Calculated properties

| Crystal | Space group | System | Theory | Remark | EA [eV] | lab value |
|---|---|---|---|---|---|---|
| Föppl-structure LiO(11-20) | - | 7.9 Å thick | r2SCAN | - | 2.40 | - |
| ordered Ga0.2Al0.8Sb(1 0 0) | Imm2 | 4.4 Å thick | r2SCAN | - | 3.67 | - |
| AgCuSnSe3 | Cm | (010) surface, 8.3 Å film | PBEsol | - | 5.08 | - |
| ordered MoS0.5Se1.5 | Pmn2_1 | freestanding sheet, N = 2 layers | HSE06@PBE | doubtful | 3.99 | - |
| Ga2AlPAs2(11-20) | P3m1 | 4.0 Å thick | r2SCAN | - | 3.62 | - |
| ordered Hf0.5Ti0.5O2(0 1 0) | P2_1/m | 7.3 Å thick | HSE06 | - | 3.41 | - |
| Sc2BiSbSe4Te2 | Cm | freestanding sheet, thickness 1 layer | PBE+D3(BJ) | doubtful | 3.20 | - |
| ordered SnPtS1.5Se2.5 | - | freestanding sheet | MS2 | doubtful | 4.43 | - |
| ordered In0.5Ga0.5N(11-20) | P3m1 | 10.1 Å thick | RPBE | - | 4.17 | - |
| AgHF2(11-20) | R-3m | 9.3 Å thick | PBEsol | - | 4.10 | - |
| Ga3TeSeS | - | freestanding sheet | PBEsol | - | 4.09 | - |
| InGa4P5 | Cm | (010) surface, 5.8 Å film | LDA | - | 5.14 | - |
| ordered InSe0.5S0.5 | - | neutral S_Se in a sheet, 36-atom supercell | PBE+D3 | doubtful | 4.50 | - |
| alpha-GeTe(11-20) | R3m | 10.4 Å thick | RPBE | - | 3.86 | GeTe (R3m): electron affinity 4.2 eV (2e+20 carriers per cm³, from Al-Al2O3-GeTe junction, tunnelling) |
| ordered MoS1.5Se0.5 | P2_1/m | freestanding sheet, thickness 1 layer | HSE06@PBE | doubtful | 3.97 | - |
| InGaAsSb | P3m1 | (11-20) surface, 6.5 Å film | PW91 | - | 4.34 | - |
| Cs2S3(1 0 0) | Cmc2_1 | 11.4 Å thick | PBEsol | - | 2.84 | - |
| GaAlO3(0001) | R-3 | 17.7 Å thick | HSE06@PBE | - | 2.33 | - |
| InGaAlSb3(1 0 0) | Imm2 | 4.4 Å thick | PBEsol | - | 3.95 | - |
| Pb2CdS2Se(10-10) | P-3m1 | 7.1 Å thick | PBEsol | - | 4.02 | - |
| alpha-SnSe | - | freestanding sheet, thickness 1 layer | r2SCAN | - | 3.28 | SnSe (orthorhombic (GeS-type, Pnma)): electron affinity 4.03 eV ((100) face, photoemission plus optical absorption) |
| MgZnO2 | P3m1 | (11-20) surface, 9.9 Å film | PBEsol+D3 | - | 3.45 | - |
| PdHfO3(11-20) | R-3 | 8.2 Å thick | PBEsol | doubtful: the cells may differ in a second way, such as a distortion that only some of them made, so their differences needn't come from the stated change | 5.39 | - |
| AuPS4 | I-4 | (100) surface, 16.4 Å film | PBEsol | - | 5.17 | - |